Simulation summary

Al$_3$PAs$_2$ (space group P3m1); PET-OMat-S (machine-learned potential); C$_{44}$: 36.80 GPa; isotropic Poisson ratio (VRH): 0.257; empirically predicted hardness H$_V$: 6.283 GPa; longitudinal sound speed in the polycrystalline material: 6.302 km s⁻¹; S-wave velocity of the polycrystalline material: 3.604 km s⁻¹; θ$_D$^el: 421.6 K
ordered Ga$_{0.5}$Al$_{0.5}$Sb (space group P$\bar{4}$m2); PET-OMAD-S (machine-learned potential); C$_{44}$: 36.34 GPa; isotropic Poisson ratio (VRH): 0.257; empirically predicted hardness H$_V$: 4.190 GPa; longitudinal sound speed in the polycrystalline material: 4.162 km s⁻¹; S-wave velocity of the polycrystalline material: 2.380 km s⁻¹; θ$_D$^el: 256.8 K; vs observed: Ga0.5Al0.5Sb (alloy, F-43m): Knoop hardness 335 kgf/mm² (polycrystal)
LaAgV2O6 (space group P4/mmm); MACE-MPA-0 (machine-learned potential); C$_{44}$: 65.13 GPa; isotropic Poisson ratio (VRH): 0.353; longitudinal sound speed in the polycrystalline material: 6.511 km s⁻¹; S-wave velocity of the polycrystalline material: 3.104 km s⁻¹; θ$_D$^el: 455.4 K
ordered In$_{0.25}$Ga$_{0.75}$Se (space group P3m1); PET-MAD-S 1.6+D3(BJ) (machine-learned potential); C$_{44}$: 9.47 GPa; isotropic Poisson ratio (VRH): 0.257
In3PAs2 (space group P3m1); MACE-MPA-0 (machine-learned potential); C$_{44}$: 19.78 GPa; isotropic Poisson ratio (VRH): 0.325; empirically predicted hardness H$_V$: 3.455 GPa; longitudinal sound speed in the polycrystalline material: 4.170 km s⁻¹; S-wave velocity of the polycrystalline material: 2.123 km s⁻¹; θ$_D$^el: 231.5 K
Na$_2$CuInP$_2$ (space group P$\bar{4}$m2); PET-OMAD-S (machine-learned potential); C$_{44}$: 21.12 GPa; isotropic Poisson ratio (VRH): 0.290; longitudinal sound speed in the polycrystalline material: 4.246 km s⁻¹; S-wave velocity of the polycrystalline material: 2.309 km s⁻¹; θ$_D$^el: 284.8 K
ScYAlN$_3$ (space group P3m1); PET-MAD-S 1.6 (machine-learned potential); C$_{44}$: 129.4 GPa
ScSi$_2$TaO$_8$ (space group I$\bar{4}$m2); MACE-MPA-0 (machine-learned potential); C$_{44}$: 86.80 GPa; isotropic Poisson ratio (VRH): 0.299; longitudinal sound speed in the polycrystalline material: 7.945 km s⁻¹; S-wave velocity of the polycrystalline material: 4.253 km s⁻¹; θ$_D$^el: 640.6 K
HfSi$_3$C$_2$Ge$_2$ (space group P3m1); PET-OMat-S (machine-learned potential); C$_{44}$: 44.56 GPa; isotropic Poisson ratio (VRH): 0.306; longitudinal sound speed in the polycrystalline material: 5.599 km s⁻¹; S-wave velocity of the polycrystalline material: 2.963 km s⁻¹; θ$_D$^el: 382.2 K
ordered InP$_{0.5}$Sb$_{0.5}$ (space group P$\bar{4}$m2); PBE+D3 (remark: doubtful); C$_{44}$: 30.85 GPa; isotropic Poisson ratio (VRH): 0.300; empirically predicted hardness H$_V$: 3.506 GPa; longitudinal sound speed in the polycrystalline material: 3.934 km s⁻¹; S-wave velocity of the polycrystalline material: 2.103 km s⁻¹; θ$_D$^el: 224.5 K
ZnGeN$_2$ (space group R3m); PET-OMat-S (machine-learned potential); C$_{44}$: 69.28 GPa
Cu3Au-type TiZn$_3$, lattice parameters set to TiPd$_3$ values; optB88-vdW; C$_{44}$: 86.12 GPa; isotropic Poisson ratio (VRH): 0.282; longitudinal sound speed in the polycrystalline material: 5.191 km s⁻¹; S-wave velocity of the polycrystalline material: 2.858 km s⁻¹; θ$_D$^el: 384.0 K
rhombohedral CsGeBr$_3$; MACE-MPA-0 (machine-learned potential); C$_{44}$: 7.11 GPa; isotropic Poisson ratio (VRH): 0.225; longitudinal sound speed in the polycrystalline material: 2.132 km s⁻¹; S-wave velocity of the polycrystalline material: 1.270 km s⁻¹; θ$_D$^el: 123.5 K
NaCdP (space group P6$_3$mc); PET-OMAD-S+D3(BJ) (machine-learned potential); C$_{44}$: 8.24 GPa; isotropic Poisson ratio (VRH): 0.265
AuCuSn2 (space group P-3m1); PET-OMAD-S (machine-learned potential); C$_{44}$: 36.49 GPa; isotropic Poisson ratio (VRH): 0.350; longitudinal sound speed in the polycrystalline material: 3.468 km s⁻¹; S-wave velocity of the polycrystalline material: 1.664 km s⁻¹; θ$_D$^el: 204.2 K
TaWMoP$_3$ (space group R3); SevenNet-0 (machine-learned potential); C$_{44}$: 97.73 GPa; isotropic Poisson ratio (VRH): 0.364; longitudinal sound speed in the polycrystalline material: 5.432 km s⁻¹; S-wave velocity of the polycrystalline material: 2.514 km s⁻¹; θ$_D$^el: 342.2 K
LiBiO$_3$ (space group R$\bar{3}$c); MACE-MPA-0+D3(BJ) (machine-learned potential); C$_{44}$: 55.12 GPa
In$_4$PAs$_2$Sb (space group R3m); PET-OMat-S (machine-learned potential); C$_{44}$: 20.19 GPa; isotropic Poisson ratio (VRH): 0.288; empirically predicted hardness H$_V$: 3.376 GPa; longitudinal sound speed in the polycrystalline material: 3.806 km s⁻¹; S-wave velocity of the polycrystalline material: 2.076 km s⁻¹; θ$_D$^el: 220.7 K
wurtzite InAs (space group P6$_3$mc); DFT-LDA; C$_{44}$: 22.27 GPa
rock-salt ZrN (space group Fm-3m); GGA-PBE; C$_{44}$: 116.2 GPa; isotropic Poisson ratio (VRH): 0.254; longitudinal sound speed in the polycrystalline material: 7.878 km s⁻¹; S-wave velocity of the polycrystalline material: 4.523 km s⁻¹; θ$_D$^el: 650.9 K; vs observed: C44 138 GPa (295 K, neutron scattering), Poisson's ratio 0.25, Debye temperature 515 K (B1, calorimetric, computed per mole of metal atoms, not per mole of all atoms, low-temperature specific heat)
CrFeZnGa (space group P4mm); SevenNet-0 (machine-learned potential); C$_{44}$: 64.69 GPa; isotropic Poisson ratio (VRH): 0.345; longitudinal sound speed in the polycrystalline material: 4.875 km s⁻¹; S-wave velocity of the polycrystalline material: 2.372 km s⁻¹; θ$_D$^el: 338.5 K
ordered W$_{0.625}$Mo$_{0.375}$ (space group R32); PET-OMat-S (machine-learned potential); C$_{44}$: 150.4 GPa; isotropic Poisson ratio (VRH): 0.306; longitudinal sound speed in the polycrystalline material: 5.196 km s⁻¹; S-wave velocity of the polycrystalline material: 2.745 km s⁻¹; θ$_D$^el: 360.6 K
GaAlNSb (space group R3m); MACE-MPA-0 (machine-learned potential) (remark: doubtful: it relaxed to a cell whose proportions differ from the given one's by over 8%); C$_{44}$: 12.27 GPa
Ge$_3$C (space group P$\bar{4}$m2); GFN1-xTB (tight binding); C$_{44}$: 50.31 GPa; isotropic Poisson ratio (VRH): 0.286; empirically predicted hardness H$_V$: 7.405 GPa; longitudinal sound speed in the polycrystalline material: 5.560 km s⁻¹; S-wave velocity of the polycrystalline material: 3.045 km s⁻¹; θ$_D$^el: 385.4 K